Computed values

bcc Ta, under an applied pressure of 4.5 GPa by revPBE => atomic volume 18.1 Å3/atom [lab value: Ta (Im-3m) at ambient pressure: volume 18.01 Å³/atom (diffraction)]
α-Ti3C2Si, ε_biax = -3% in the (0001) plane by DFT (PBE) => atomic volume 11.6 Å3/atom [lab value: unstrained Ti3C2Si (P63/mmc): volume 11.89 Å³/atom (diffraction)]
platinum nickel germanide PtNi3Ge4 in Pm, monoclinic, ε_biax = +2.25% in the (100) plane by optB86b-vdW => density of states N(E) averaged over approximately E_F ± 0.2 eV 0.373 states/eV per atom
titanium indium aluminum carbide Ti6InAlC2 in P4/mmm, tetragonal by DFT (PBE) => atomic volume 14.9 Å3/atom
Li3Ga intermetallic in Fm-3m, cubic by DFT (PBEsol) (remark: doubtful) => atomic volume 15.5 Å3/atom
strontium lead titanium oxide Sr2PbTi3O9 in P4/mmm, tetragonal, ε_biax = -1% in the (001) plane by PET-MAD-S 1.6 (machine-learned potential) => atomic volume 11.8 Å3/atom
Pd3Cu3Al2 intermetallic in R-3m, rhombohedral, under an applied pressure of 4 GPa by DFT (r2SCAN) => atomic volume 13.1 Å3/atom
scandium indium oxide ScInO3 in R3c, rhombohedral, ε_biax = +0.5% in the (10-10) plane by DFT (r2SCAN) => calculated VBM–CBM gap 3.48 eV
Hf3Nb3CN5 in P3m1 by PET-OMat-S (machine-learned potential) => atomic volume 11.5 Å3/atom
RbNaGeAs2 in Ima2, orthorhombic, same cell size and shape as KNaGeAs2 by HSE06@PBE => calculated E_g^dir 1.453 eV
sodium bismuth oxide NaBiO2 in R-3m, rhombohedral by DFT-LDA => lowest optical-branch frequency at the BZ center (negative for an imaginary mode) 109.8 cm-1
cobalt platinum silicide Co2PtSi6 in I4/mmm, tetragonal by DFT (r2SCAN) => atomic volume 13.6 Å3/atom
bismuth indium nitride BiInN2 in P4/mmm, tetragonal by DFT (PBE) => lowest optical-branch frequency at the BZ center (negative for an imaginary mode) -87.65 cm-1
magnesium cadmium tin selenide MgCdSn8Se10 in P3m1, trigonal, same cell size and shape as MgCdZn8Se10 by DFT (r2SCAN) => density of states N(E) averaged over approximately E_F ± 0.4 eV 0.339 states/eV per atom
zinc-blende GaAs in F-43m, -1% uniaxial strain along [111] by DFT (PBEsol) => a-axis lattice constant 5.649 Å, ρ 5.330 g cm⁻³, mean nearest-neighbour distance 2.438 Å, shortest center-to-vertex distance in the Ga coordination polyhedron 2.438 Å, maximum first-shell bond length around gallium 2.449 Å, mean transverse strain ε_trans 0.195 % [lab value: unstrained GaAs (cubic, F-43m): density 5.3 g/cm³ (single crystal); unstrained GaAs (zinc blende, F-43m): a = 5.654 Å (300 K)]
delta-AuSn in P63/mmc by PW91 => density of states N(E) averaged over approximately E_F ± 0.2 eV 0.334 states/eV per atom, Fermi-surface average of v_F 11.45 10⁵ m/s